| Crystal | Symmetry | Case | Method | Remark | Result | measured |
|---|---|---|---|---|---|---|
| Ni2NH | P-4m2 | - | PET-OMAD-S (machine-learned potential) | - | G_Hill 59.62 GPa; Young's modulus E in the Hill approximation 160.7 GPa; c11 272.5 GPa; c12 84.54 GPa; c13 140.6 GPa; c33 339.9 GPa | - |
| matlockite-type BaFCl | P4/nmm | - | AM05 | - | G_Hill 20.48 GPa; Young's modulus E in the Hill approximation 53.65 GPa; c11 78.83 GPa; c12 26.67 GPa; c13 36.52 GPa | C11 = 71.9 GPa (sound velocities), C12 = 28.2 GPa (sound velocities), C13 = 31.9 GPa (sound velocities) |
| YTe | P6₃/mmc | - | PET-OMAD-S (machine-learned potential) | - | G_Hill 28.58 GPa; Young's modulus E in the Hill approximation 74.30 GPa; energy difference ΔE with respect to the P6̄m2 phase 12.02 meV per atom | - |
| Al₃Nb₃N₈ | Pm | - | SevenNet-l3i5 (machine-learned potential) | - | G_Hill 42.04 GPa; Young's modulus E in the Hill approximation 112.6 GPa; polycrystalline Poisson's ratio ν (Hill average) 0.340; isotropic aggregate VP 6.512 km/s; isotropic aggregate VS 3.207 km/s; Debye temperature derived from elastic moduli 448.1 K | - |
| InGa₃AlN₅ | R3m | - | PET-OMat-S (machine-learned potential) | - | G_Hill 93.37 GPa; Young's modulus E in the Hill approximation 233.8 GPa; polycrystalline Poisson's ratio ν (Hill average) 0.252; hardness (Vickers, empirical estimate) 14.10 GPa; isotropic aggregate VP 7.054 km/s; isotropic aggregate VS 4.061 km/s | - |
| cubic BaSnO₃ | Pm3̄m | - | PET-OMAD-S (machine-learned potential) | - | G_Hill 94.56 GPa; Young's modulus E in the Hill approximation 233.2 GPa; c11 275.6 GPa; c12 80.77 GPa; c44 92.69 GPa | shear modulus = 99.9 GPa (cubic, ceramic), Young's modulus = 244 GPa (powder, ultrasonic pulse-echo) |
| TaZrC2 | R-3m | on the lattice of TaNbC2 | PET-OMat-S (machine-learned potential) | - | G_Hill 210.1 GPa; Young's modulus E in the Hill approximation 521.3 GPa; c11 597.3 GPa; c12 179.7 GPa; c13 224.9 GPa; c33 559.9 GPa | - |
| InGaSe₂ | R3m | - | PBE+D3 | - | G_Hill 17.73 GPa; Young's modulus E in the Hill approximation 44.40 GPa; c11 74.98 GPa; c12 21.33 GPa; c13 12.49 GPa | - |
| face-centered cubic Zr | - | - | PET-MAD-S 1.6 (machine-learned potential) | - | G_Hill 16.72 GPa; Young's modulus E in the Hill approximation 46.58 GPa; c11 75.60 GPa; c12 71.01 GPa; c44 45.31 GPa; polycrystalline Poisson's ratio ν (Hill average) 0.393 | Zr (P63/mmc): shear modulus = 32.8 GPa, Poisson's ratio = 0.33 (298 K, crystal bar); Zr (hexagonal, P63/mmc): Young's modulus = 94.5 GPa (298 K) |
| Ni | Fm-3m | - | PET-OMat-S (machine-learned potential) | - | G_Hill 93.10 GPa; Young's modulus E in the Hill approximation 242.8 GPa; c11 283.5 GPa; c12 168.2 GPa; c44 128.3 GPa; polycrystalline Poisson's ratio ν (Hill average) 0.304 | shear modulus = 78 GPa (approximate value), Young's modulus = 199.5 GPa (293 K, unmagnetised, soft), C11 = 248.1 GPa (fcc, 298 K), C12 = 151 GPa, C44 = 123.5 GPa (10 MHz pulse-echo), Poisson's ratio = 0.312 (fcc) |
| Li₂SiO₃ | Cmc2₁ | - | PBE | - | G_Hill 51.36 GPa; Young's modulus E in the Hill approximation 125.0 GPa | - |
| tiemannite (HgSe) | - | - | Stillinger-Weber (force field) | - | G_Hill 18.81 GPa; Young's modulus E in the Hill approximation 50.32 GPa; c11 70.47 GPa; c12 42.16 GPa; c44 22.76 GPa | shear modulus = 14.8 GPa (isotropic average of measured elastic constants), C11 = 61 GPa (300 K), C12 = 51 GPa (single crystal), C44 = 22.7 GPa (ultrasonic wave velocities) |
| FeCoAl₂ | Fm3̄m | - | EAM (force field) | - | G_Hill 39.43 GPa; Young's modulus E in the Hill approximation 106.8 GPa; c11 144.0 GPa; c12 111.4 GPa; c44 70.17 GPa; polycrystalline Poisson's ratio ν (Hill average) 0.354 | - |
| trigonal Te | P3121 | - | PBEsol+D3 | doubtful | G_Hill 30.59 GPa; Young's modulus E in the Hill approximation 76.00 GPa; c11 76.64 GPa; c12 16.90 GPa; c13 44.39 GPa; c33 100.2 GPa | shear modulus = 16.67 GPa (A8, approximate), Young's modulus = 41 GPa, C11 = 33 GPa (single crystal), C12 = 9 GPa (single crystal, 293 K, ultrasonic), C13 = 25.7 GPa (single crystal), C33 = 72.2 GPa (trigonal, single crystal) |
| Fe₃Cu₅ | Pmm2 | - | MACE-MPA-0 (machine-learned potential) | - | G_Hill 47.98 GPa; Young's modulus E in the Hill approximation 128.7 GPa | - |
| SnGeO₄ | Cmmm | - | rigid-ion Morse (force field) | - | G_Hill 136.7 GPa; Young's modulus E in the Hill approximation 346.2 GPa; polycrystalline Poisson's ratio ν (Hill average) 0.267; isotropic aggregate VP 8.040 km/s; isotropic aggregate VS 4.535 km/s; Debye temperature derived from elastic moduli 683.0 K | - |
| Ca₃AsBr₃ | Pm3̄m | lattice parameters set to Ca₃AsCl₃ values | PBEsol | - | G_Hill 29.26 GPa; Young's modulus E in the Hill approximation 74.43 GPa; c11 132.0 GPa; c12 15.59 GPa; c44 17.76 GPa | - |
| B1 NaI | - | - | LDA | - | G_Hill 12.01 GPa; Young's modulus E in the Hill approximation 30.25 GPa; c11 46.89 GPa; c12 7.95 GPa; c44 8.60 GPa | shear modulus = 8.4 GPa, Young's modulus = 22 GPa, C11 = 30.1 GPa (single crystal), C12 = 8.8 GPa (NaCl structure, single crystal, 298 K, adiabatic, ultrasonic), C44 = 7.2 GPa (single crystal) |
| NaFeSn | P63/mmc | - | SevenNet-0 (machine-learned potential) | not the ground state | G_Hill 19.54 GPa; Young's modulus E in the Hill approximation 50.97 GPa; c11 89.45 GPa; c12 27.63 GPa; c13 26.49 GPa; c33 58.96 GPa | - |
| Al₂CS | R3̄m | - | PET-MAD-S 1.6 (machine-learned potential) | - | G_Hill 117.6 GPa; Young's modulus E in the Hill approximation 276.3 GPa; c11 338.9 GPa; c12 39.97 GPa; c13 34.78 GPa; c33 378.5 GPa | - |
| K₂Na₃F₅ | I4/mmm | - | PET-MAD-S 1.6 (machine-learned potential) | - | G_Hill 23.40 GPa; Young's modulus E in the Hill approximation 58.79 GPa; c11 68.57 GPa; c12 34.93 GPa; c13 15.66 GPa; c33 92.17 GPa | - |
| Li₂MnCl₄ | Fmmm | - | MACE-MPA-0 (machine-learned potential) | - | G_Hill 21.22 GPa; Young's modulus E in the Hill approximation 52.90 GPa; polycrystalline Poisson's ratio ν (Hill average) 0.246; isotropic aggregate VP 5.038 km/s; isotropic aggregate VS 2.924 km/s; Debye temperature derived from elastic moduli 355.1 K | - |
| NaHg₃ | Pm3̄m | - | AM05 | doubtful: the pseudopotential, basis or grid may have caused an error | G_Hill 22.20 GPa; Young's modulus E in the Hill approximation 60.45 GPa; c11 90.25 GPa; c12 63.90 GPa; c44 31.49 GPa | - |
| InGaAlSb₃ | P3m1 | - | PET-OMat-S (machine-learned potential) | - | G_Hill 22.18 GPa; Young's modulus E in the Hill approximation 56.64 GPa; c11 74.92 GPa; c12 27.45 GPa; c13 23.22 GPa; c33 83.26 GPa | - |
| orthorhombic GeS | Pnma | - | rev-vdW-DF2 | - | G_Hill 23.29 GPa; Young's modulus E in the Hill approximation 56.14 GPa; polycrystalline Poisson's ratio ν (Hill average) 0.206 | - |
| Ga₃ScO₆ | R3̄ | - | MACE-MPA-0+D3(BJ) (machine-learned potential) | - | G_Hill 79.76 GPa; Young's modulus E in the Hill approximation 210.5 GPa; max. Γ phonon freq. (computed cell) 673.8 cm^-1; energy relative to the R3 ordering with 50% unlike pairs 0.774 meV per atom; polycrystalline Poisson's ratio ν (Hill average) 0.320; isotropic aggregate VP 7.299 km/s | - |
| PbSi₅C₆ | Cm | - | PET-OMAD-S+D3(BJ) (machine-learned potential) | - | G_Hill 131.7 GPa; Young's modulus E in the Hill approximation 322.6 GPa | - |
| PbSiC₂ | I4̄2d | - | PET-MAD-S 1.6 (machine-learned potential) | - | G_Hill 101.9 GPa; Young's modulus E in the Hill approximation 251.0 GPa; c11 251.1 GPa; c12 103.8 GPa; c13 114.8 GPa; c33 233.5 GPa | - |
| Ta₃Mn₃Al₂ | R3m | - | PET-OMat-S (machine-learned potential) | - | G_Hill 55.04 GPa; Young's modulus E in the Hill approximation 148.0 GPa; c11 248.5 GPa; c12 117.1 GPa; c13 110.0 GPa; c33 256.7 GPa | - |
| In₂GaAl₃P₆ | Cm | - | GFN1-xTB (tight binding) | - | G_Hill 33.61 GPa; Young's modulus E in the Hill approximation 86.97 GPa | - |
| HfZrN2 | P4/mmm | - | PET-OMAD-S (machine-learned potential) | - | G_Hill 145.6 GPa; Young's modulus E in the Hill approximation 366.9 GPa; c11 437.1 GPa; c12 224.8 GPa; c13 101.7 GPa; c33 564.8 GPa | - |
| ZnPbSeTe | P3m1 | - | MACE-MPA-0 (machine-learned potential) | doubtful: the cell is unstable against strain in DFT | G_Hill 4.97 GPa; Young's modulus E in the Hill approximation 13.92 GPa; c11 51.52 GPa; c12 20.66 GPa; c13 11.46 GPa; c33 30.35 GPa | - |